First-principles data

Task: estimate the WC result for the (001) face of Ti₂Zr₂C₃ (C2/m, No. 12) (5.3 Å slab).
Answer: workfunction 2.76 eV

Q: What does r²SCAN+SOC give for K_Sr (15-fold site) in Al₂Cu₄Sr₃ (C2/m, No. 12) (1/9 substitution)?
A: The DOS near EF (about ±0.4 eV) is 0.476 states/eV per atom.

Q: What does r2SCAN give for neutral Sn_Pd in Sn₄CuPd (Fmmm, No. 69) (simulation box of 24 atoms)?
A: The mean outward relaxation of the nearest neighbours around the defect is 0.152 Å and the maximum displacement of a host atom from its unrelaxed position is 0.222 Å.

Q: What does HSE06 give for S_O (site 1 of 2) in VCa₅O₆ (C2/m, No. 12) (1/24 substitution) (remark: not the ground state)?
A: The calculated widest band gap in the vicinity of the Fermi level is 2.744 eV, the calculated ε(lowest unoccupied) − ε(highest occupied) is 2.744 eV, the net μ_spin per cell is 12 μB and the max. atomic spin moment ms is 2.475 μB.

Task: estimate the PET-OMAD-S (machine-learned potential) result for the (100) face of Cu₂RhSc (I4/mmm, No. 139) (3.7 Å slab).
Answer: surface formation energy 1.71 J m-2

Task: estimate the r²SCAN+rVV10 result for the (001) face of Al₆CuNi₂Rh₃ (C2/m, No. 12) (18.7 Å slab).
Answer: DOS near EF (about ±0.2 eV) 0.415 states/eV per atom

Q: What does LDA give for GaZr₃N (Cmcm, No. 63)?
A: The DOS near EF (about ±0.2 eV) is 0.617 states/eV per atom.

Q: What does HISS give for the (100) face of MoNb₃CN₂ (Immm, No. 71) (6.5 Å slab) (remark: doubtful: it includes the strain energy of another functional's geometry)?
A: The surface formation energy is 1.97 J m-2.

Task: estimate the PBEsol result for PtNi (P3m1, No. 156).
Answer: DOS near EF (about ±0.2 eV) 1.551 states/eV per atom, spin polarisation of the electronic states near the Fermi level -60.68 % and max. atomic spin moment ms 0.813 μB
Experimentally, Ni0.5Pt0.5 (alloy, Fm-3m) has an ordered moment of 0.28 μB (for Ni, magnetic diffuse neutron scattering).

Q: What does HSE06 give for the (100) face of β-silver gallate (8.2 Å slab)?
A: The ionization potential is 6.23 eV.

Task: estimate the r²SCAN+SOC result for the (101) surface of MgZr (P4/nmm) (8.7 Å film).
Answer: workfunction 3.54 eV

Q: What does r2SCAN give for the (100) face of SnCdNaKS₄ (I4̄, No. 82) (10.5 Å slab)?
A: The ionization potential is 6.32 eV.